| Formula | Symmetry | System | Functional | Remark | Result | experiment |
|---|---|---|---|---|---|---|
| LaOI (lanthanum oxyiodide) | I4/mmm | - | r2SCAN meta-GGA | - | calculated density 5.01 g/cm^3; formation energy with respect to competing phases 9 meV atom⁻¹; E_coh 5.74 eV atom⁻¹ | - |
| Ce₆Pd₁₆Al₇ | Fm3̄m | - | r2SCAN meta-GGA | - | formation energy from the elements -0.84 eV atom⁻¹ | - |
| Ca₄Hf₃O₁₀ | Pbca | (001)-oriented surface, slab: large | the study of adsorption in HSE06+D4 (starting from r2SCAN's structures) | - | energy of adsorption of OH from the D4-corrected HSE06 hybrid functional 1.31 eV | - |
| Pd₃B | P2₁/c | treated as non-magnetic | r2SCAN meta-GGA | - | formation energy from the elements -0.26 eV atom⁻¹ | - |
| KOsO3 | Cmmm | - | r2SCAN meta-GGA | - | formation energy from the elements -1.45 eV atom⁻¹ | - |
| Sr₃Bi₄O₉ | P3 | - | r2SCAN+rVV10 | - | formation energy from the elements -1.92 eV atom⁻¹ | - |
| HfHgB | P3̄m1 | (0001)-oriented surface | r2SCAN meta-GGA | - | γ_surf 1.03 J m-2 | - |
| Li₂TaNbO₄ | P6̄m2 | - | r2SCAN meta-GGA | - | average volume per atom 9.5 Å^3/atom | - |
| CsAlAs₂SeS₄ | P1 | temperature: 300, carriers: electrons, doping: 19 | r2SCAN meta-GGA | - | longitudinal (P-wave) modulus fed into AMSET 26 GPa | - |
| TiMoC₂ | P6₃/mmc | (101̄1)-oriented surface | r2SCAN meta-GGA | - | γ_surf 2.95 J m-2 | - |
| Ti₅AlSb₃ | P6₃/mcm | - | r2SCAN meta-GGA | - | total magnetic moment per atom 0.00 μB/atom | - |
| Hf₃GeB₄ | R3̄m | - | r2SCAN meta-GGA | - | total magnetic moment per atom 0.00 μB/atom | - |
| 1T-hafnium diselenide | P3̄m1 | - | G0W0@r2SCAN (with r2SCAN's spin-orbit coupling added) | - | calculated spin-orbit-corrected G0W0 minimum direct gap 2.28 eV; lowest direct bandgap relative to the fundamental bandgap (one-shot GW with spin-orbit interaction) 0.95 eV | - |
| Zr(CO₃)(OH)₂ | P2₁ | scheme: MBD-FI, parts: layers | HSE06+TS (on r2SCAN+rVV10's structures) | - | interlayer binding energy at the HSE06+TS level 102.7 meV/Å^2 | - |
| pre-perovskite lead titanate | - | - | r2SCAN meta-GGA | - | calculated smallest valence-to-conduction band separation at the same k-point 2.64 eV | - |
| CoSc₉Ga₂Ta₃Nb₉O₄₈ | P1 | - | r2SCAN meta-GGA | - | calculated VBM–CBM gap 1.19 eV | - |
| K₄H(OH)₃ | R3m | (213̄1)-oriented surface | r2SCAN meta-GGA | - | γ_surf 0.17 J m-2 | - |
| LiCd₂InS₄ | P2/m | - | r2SCAN meta-GGA | - | average volume per atom 23.8 Å^3/atom | - |
| Sc8ThN9 | I4/mmm | - | DFT (PBEsol) | - | calculated density 5.53 g/cm^3; formation energy with respect to competing phases 74 meV atom⁻¹; Fermi-level density of states 0.11 per eV per atom | - |
| LiAgSiS₃ | Cc | P-for-S substitution (P_S) | r2SCAN+rVV10 | - | width of the acceptor-related luminescence band at room temperature 0.35 eV; defect Huang-Rhys factor S 7.3 | - |
| Mo3Ge2N2 | P-6m2 | (0001) surface | the study of adsorption in HSE06+D4 (starting from r2SCAN's structures) | - | energy of adsorption of CO from the D4-corrected HSE06 hybrid functional -0.31 eV | - |
| 1T-manganese diselenide | P3̄m1 | - | r2SCAN meta-GGA | - | average volume per atom 22.2 Å^3/atom | MnSe2 (Pa-3): volume = 22.02 Å³/atom (diffraction) |
| ScIn3Se6 | R3 | - | r2SCAN meta-GGA | - | electronic contribution to the dielectric constant from r2SCAN 10.07 | - |
| Mg₄In₅ | Cmmm | (170)-oriented surface | r2SCAN+rVV10 | - | γ_surf 0.68 J m-2 | - |
| BiAl(BO₃)₂ | C2 | - | r2SCAN+rVV10 | - | calculated density 4.81 g/cm^3; formation energy with respect to competing phases 54 meV atom⁻¹; E_coh 6.09 eV atom⁻¹ | - |
| W₂₄N₄₇Br | P1 | (010)-oriented surface | r2SCAN meta-GGA | may be polar | γ_surf 1.45 J m-2 | - |
| Ca₄Al₆O₁₃ (tetracalcium trialuminate) | I4̄3m | - | r2SCAN+rVV10 | - | total magnetic moment per atom 0.00 μB/atom | - |
| LaTa2O6 | C2/m | - | r2SCAN meta-GGA | - | formation energy from the elements -3.24 eV atom⁻¹ | - |
| ZnHfN2 | P3m1 | - | r2SCAN meta-GGA | - | total magnetic moment per atom 0.00 μB/atom | - |
| PtTl | P6/mmm | - | r2SCAN meta-GGA | - | calculated density 15.16 g/cm^3; formation energy with respect to competing phases 24 meV atom⁻¹; E_coh 4.05 eV atom⁻¹; Fermi-level density of states 0.27 per eV per atom | - |
| Sr₄GeTe₂ | I4̄2d | - | r2SCAN+rVV10 | - | average volume per atom 34.0 Å^3/atom | - |
| BaSr₄O₅ | R3̄m | - | r2SCAN meta-GGA | - | average volume per atom 17.8 Å^3/atom | - |